First-principles data

Experiment gives PbS (Fm-3m) a highest zone-centre phonon of 65 cm⁻¹ (at 300 K). According to r²SCAN+rVV10, PbS (space group I4/mmm) (remark: without LO-TO splitting) has a maximum zone-center phonon frequency (no LO-TO splitting) of 236 cm^-1.
According to r²SCAN+rVV10 and r²SCAN, BiIn3S4 (space group Cc) (remark: signs depend on the cell's orientation) has a piezoelectric strain constant d11 of -2.5 pC/N, a piezoelectric strain constant d12 of 2.8 pC/N, a piezoelectric strain constant d13 of -7.8 pC/N, a piezoelectric strain constant d15 of -7.5 pC/N, a piezoelectric strain constant d24 of 38.5 pC/N and a piezoelectric strain constant d26 of -2.7 pC/N.
According to r2SCAN meta-GGA, K3ZrIr2O9 (space group P63/mmc) has a ⟨ω_ph⟩ of 311 cm^-1, a Debye temperature from the mean phonon frequency of 597 K, a widest phononic band gap of 185 cm^-1, an E_ZPE of 57.9 meV atom⁻¹ and a c_V(298 K) of 0.410 kJ/(kg K).
At the r²SCAN + SOC level, AgZnAsO4 (space group I-4) shows an undoped thermopower S at 900 K with relaxation time inversely proportional to the DOS of -774 uV/K.
According to r²SCAN+rVV10, MnV2Se4S2 (space group R3m) (at 300 K) has a 100 × F_cubic/F_harmonic at classical thermal displacements of 17, a percentage contribution of four-phonon processes to the scattering of heat-carrying phonons of 5 and an off-diagonal contribution to lattice thermal conductivity in percent of 0.00.
According to r²SCAN+rVV10, Sr3Se2S (space group P-3m1) has a hull distance of 5 meV atom⁻¹, an atomization energy per atom of 4.80 eV atom⁻¹ and a density ρ of 4.28 g/cm^3.
At the r²SCAN + SOC level, holes in Cu2HgIn2S5 (space group Cm) (remark: The undoped crystal's own electrons and holes change the coefficient by 10 μV/K or more up to 10¹⁹ per cm³ at 300 K, up to 10²⁰ at 600 K and up to 10²⁰ at 900 K, and the second set's often at heavier doping and lower temperature too. Those values, of which some even have their sign reversed, hang on the gap, and on giving electrons and holes the same relaxation time. r2SCAN usually makes a gap too narrow. HSE06 gives these bands a gap of 0.75 eV) shows a (PF/τ)_max (300 K) of 5.6 ×10¹⁰ W/(m K² s), a (PF/τ)_max (600 K) of 13 ×10¹⁰ W/(m K² s) and a (PF/τ)_max (900 K) of 25 ×10¹⁰ W/(m K² s).
According to r²SCAN+rVV10, MnSbSe2I (space group C2/m) (T = 300 K) has a 50% thermal conductivity accumulation frequency at 100 nm grain size of 43 cm^-1 and a 90% thermal conductivity accumulation frequency at 100 nm grain size of 108 cm^-1.
According to r²SCAN + SOC, electron carriers in Zr3Pt4Sb4 (space group I-42m) (remark: The undoped crystal's own electrons and holes change the coefficient by 10 μV/K or more up to 10¹⁸ per cm³ at 900 K, and the second set's often at heavier doping and lower temperature too. Those values hang on the gap, and on giving electrons and holes the same relaxation time. HSE06 gives these bands a gap of 1.31 eV) has a thermopower at 600 K for a doping level of 1e+18 cm⁻³ of -629 uV/K, a thermopower at 600 K for a doping level of 1e+19 cm⁻³ of -433 uV/K, a thermopower at 600 K for a doping level of 1e+20 cm⁻³ of -252 uV/K and a thermopower at 600 K for a doping level of 1e+21 cm⁻³ of -119 uV/K.
According to r²SCAN + SOC, Li2CeN2 (space group P-3m1) (remark: The undoped crystal's own electrons and holes change the coefficient by 10 μV/K or more up to 10¹⁸ per cm³ at 900 K, and the second set's often at heavier doping and lower temperature too. Those values hang on the gap, and on giving electrons and holes the same relaxation time. r2SCAN usually makes a gap too narrow. HSE06 gives these bands a gap of 2.68 eV) has a Seebeck coefficient along a at zero doping and T = 900 K of 775 uV/K and an intrinsic c-axis thermopower at 900 K of 804 uV/K.
At the r2SCAN meta-GGA level, Y2Ti2O7 (space group Cmc21) (remark: signs depend on the cell's orientation) shows an electro-optic coefficient r33 of -9.36 pm/V, an electro-optic coefficient r51 of -6.87 pm/V, an electro-optic coefficient r13 of -6.38 pm/V, an electro-optic coefficient r42 of 5.06 pm/V and an electro-optic coefficient r23 of -1.28 pm/V.
At the r2SCAN meta-GGA level, LaP3O9·3H2O (space group P-6) shows a shortest H–O bond length of 0.97 angstrom, a shortest P–O bond length of 1.49 angstrom and a shortest La–O bond length of 2.54 angstrom.
At the r²SCAN+U level, BaCo3O6 (space group C2/m) (T = 600 K) shows a phonon frequency at which cumulative κ_lat reaches 50% of the total of 208 cm^-1 and a phonon frequency at which cumulative κ_lat reaches 90% of the total of 359 cm^-1.
At the r2SCAN meta-GGA level, BaGe7P12 (space group R-3) shows a mean on-site interatomic force constant (IFC) for Ba of 28 N/m, a mean on-site interatomic force constant (IFC) for Ge of 204 N/m and a mean on-site interatomic force constant (IFC) for P of 176 N/m.
According to r2SCAN meta-GGA, LaNi2GeAs (space group P4/nmm) has a superconducting gap parameter Δ of 0.071 meV, a relative variation of the superconducting energy gap Δ of 160 %, a London length λ_L of 54 nm, a SC coherence length (ξ) of 1000 nm, a phonon-enhanced Sommerfeld coefficient of 8.1 mJ/(K² mol of formula units) and a spin-summed Fermi-level DOS of 0.48 per eV per atom.
According to r2SCAN meta-GGA, CaTa2O6 (space group P42/mnm) has a maximum phonon frequency of 881 cm^-1, a ⟨ω_ph⟩ of 359 cm^-1, a Debye temperature from the mean phonon frequency of 689 K, a widest phononic band gap of 81 cm^-1, an E_ZPE of 66.8 meV atom⁻¹ and a c_V(298 K) of 0.344 kJ/(kg K).
At the r2SCAN meta-GGA level, FeON (space group I4/mmm) shows a first moment of the normalized iron partial phonon density of states of 211 cm^-1, a first moment of the normalized oxygen partial phonon density of states of 373 cm^-1 and a first moment of the normalized nitrogen partial phonon density of states of 584 cm^-1.
At the r²SCAN+rVV10 level, RbSnSe2S (space group P-1) (T = 300 K) shows a median velocity of phonons carrying heat along the best-conducting direction of 1.2 km/s and a median relaxation time of heat-carrying phonons along the highest-κ direction of 4.9 ps.
At the r2SCAN meta-GGA level, Er4YAl15 (space group R-3m) shows a bulk resistivity at room temperature of 18.0 μΩ-cm.
At the HSE06 + SOC level, p-type carriers in RhSbS (space group P213) shows a thermopower at 900 K for a doping level of 1e+18 cm⁻³ of 701 uV/K, a thermopower at 900 K for a doping level of 1e+19 cm⁻³ of 505 uV/K, a thermopower at 900 K for a doping level of 1e+20 cm⁻³ of 310 uV/K and a thermopower at 900 K for a doping level of 1e+21 cm⁻³ of 136 uV/K.
At the r²SCAN+rVV10 level, C6H5O2N (space group P-1) shows a first moment of the normalized carbon partial phonon density of states of 881 cm^-1, a first moment of the normalized hydrogen partial phonon density of states of 1630 cm^-1, a first moment of the normalized oxygen partial phonon density of states of 491 cm^-1 and a first moment of the normalized nitrogen partial phonon density of states of 727 cm^-1.
According to r2SCAN meta-GGA, Ba5Au2O8 (space group I4/mmm) has a low-frequency dielectric constant of 17.4.
According to r2SCAN meta-GGA, SrZr(PO4)2 (space group P-1) has a c_V(298 K) of 0.540 kJ/(kg K).
According to r²SCAN+U, LaYMo2O8 (space group I-4) (remark: has imaginary modes; without LO-TO splitting) has a maximum zone-center phonon frequency (no LO-TO splitting) of 813 cm^-1.
According to HSE06 + SOC, Sn3As2Te2S4 (space group R-3m) has an undoped thermopower S at 300 K with relaxation time inversely proportional to the DOS of -270 uV/K, an undoped thermopower S at 600 K with relaxation time inversely proportional to the DOS of -132 uV/K and an undoped thermopower S at 900 K with relaxation time inversely proportional to the DOS of -86 uV/K.
At the HSE06 + SOC level, p-type carriers in PtGeO4 (space group C2/m) shows a thermopower at 900 K for a doping level of 1e+18 cm⁻³ of 847 uV/K, a thermopower at 900 K for a doping level of 1e+19 cm⁻³ of 648 uV/K, a thermopower at 900 K for a doping level of 1e+20 cm⁻³ of 450 uV/K and a thermopower at 900 K for a doping level of 1e+21 cm⁻³ of 254 uV/K.
At the r²SCAN + SOC level, p-type carriers in Na3P3O6N3H3·H2O (space group C2) (remark: The holes are so heavy that they may hop rather than move in bands, which the calculation assumes) shows a thermopower at 900 K for a doping level of 1e+18 cm⁻³ of 805 uV/K, a thermopower at 900 K for a doping level of 1e+19 cm⁻³ of 606 uV/K, a thermopower at 900 K for a doping level of 1e+20 cm⁻³ of 408 uV/K and a thermopower at 900 K for a doping level of 1e+21 cm⁻³ of 210 uV/K.
According to HSE06 + SOC, electron carriers in Na4TeO5 (space group P-1) has a (PF/τ)_max (300 K) of 2.8 ×10¹⁰ W/(m K² s), a (PF/τ)_max (600 K) of 7.6 ×10¹⁰ W/(m K² s) and a (PF/τ)_max (900 K) of 13 ×10¹⁰ W/(m K² s).
According to HSE06 + SOC, p-type carriers in SrS3 (space group P-421m) has a thermopower at 600 K for a doping level of 1e+18 cm⁻³ of 799 uV/K, a thermopower at 600 K for a doping level of 1e+19 cm⁻³ of 601 uV/K, a thermopower at 600 K for a doping level of 1e+20 cm⁻³ of 403 uV/K and a thermopower at 600 K for a doping level of 1e+21 cm⁻³ of 210 uV/K.
According to HSE06 hybrid DFT, CdC10N2H8I2 (space group Cmmm) has an ε_∞ of 3.35, an optical index n of 1.83, an optical anisotropy Δn of 0.239, a reflectivity below the band gap of 0.086 and an electronic polarizability of 33.3 Å³ per formula unit.
According to r2SCAN meta-GGA, MnPF (space group P-1) (remark: may be too low, without LO-TO splitting) has a maximum phonon frequency of 439 cm^-1.
At the r²SCAN+U level, Cr2(PO4)3 (space group R-3c) shows a first moment of the normalized chromium partial phonon density of states of 318 cm^-1, a first moment of the normalized phosphorus partial phonon density of states of 578 cm^-1 and a first moment of the normalized oxygen partial phonon density of states of 477 cm^-1.